r2SCAN run on (001) MnSe₂O₅ surface (C2/c), 5.1 Å thin film finished: net magnetization = 0.62 Bohr magnetons per atom
vdW-DF2 run on CsC (Pnma) (remark: doubtful: it includes the strain energy of another functional's geometry) finished: heat of formation = -0.12 eV per atom
r2SCAN+SOC run on (110) Ba₂SrCa surface (F4̄3m), 6.6 Å thin film finished: work function Φ = 2.36 eV
r2SCAN+SOC run on TiNb₆Ga (Amm2), Zr_Ti, 1 out of 4 (remark: doubtful: it includes the strain energy of another functional's geometry) finished: substitution energy = 0.18 eV
rev-vdW-DF2 run on (101̄0) BaAu₅ surface (P6/mmm), 12.0 Å thin film (remark: doubtful: it includes the strain energy of another functional's geometry) finished: surface energy σ = 1.08 J m⁻²
PET-OMat-S (machine-learned potential) run on hexagonal vanadium disilicide finished: atomic volume = 12.8 Å^3/atom; vs observed: volume = 12.82 Å³/atom (diffraction)
PBEsol run on Pb₄SSeTe₂ (Cm) finished: Hill-averaged shear modulus G_H = 27.40 GPa, Hill Young's modulus E_H = 69.30 GPa, VRH Poisson's ratio = 0.265, speed of sound (longitudinal, polycrystalline) = 3.220 km/s, transverse sound velocity v_t of the polycrystalline aggregate = 1.821 km/s
PBEsol run on (0001) A-type holmium(III) oxide surface, 11.5 Å thin film (remark: not the ground state) finished: maximum spin magnetic moment on a single atom = 3.857 μ_B
PET-OMat-S (machine-learned potential) run on Hf3P (Cmcm), neutral P vacancy, 24-atom cell, Hf-rich finished: formation enthalpy = 1.21 eV
MACE-MPA-0 (machine-learned potential) run on Sr₃Au₂Sn₂Pb₂ (Cm) finished: transverse sound velocity v_t of the polycrystalline aggregate = 1.375 km/s, Debye temperature from elastic constants = 146.8 K
r2SCAN run on CaLa2Cu3 (P4/mmm) finished: D(E) averaged from about 0.4 eV below to about 0.4 eV above E_F = 0.775 states/eV per atom
PBEsol run on VGaO₃ (Cmcm) (remark: not the ground state) finished: heat of formation = -1.98 eV per atom
r2SCAN run on Cs₂Mg₂Zn₆AsP₅ (Fmm2) finished: atomic volume = 22.6 Å^3/atom
HSE06 run on TaNbN (P3̄m1), Zr_Nb, 1 out of 8 finished: D(E) averaged from about 0.4 eV below to about 0.4 eV above E_F = 0.334 states/eV per atom
r2SCAN run on Cu₂CdGeSe₃Te (Cm), P_Te, 1 out of 4 finished: substitution energy = 0.49 eV
HLE17 run on SrMgAl4 (P6/mmm), (10-10) surface, 12.0 Å film finished: work function Φ = 4.78 eV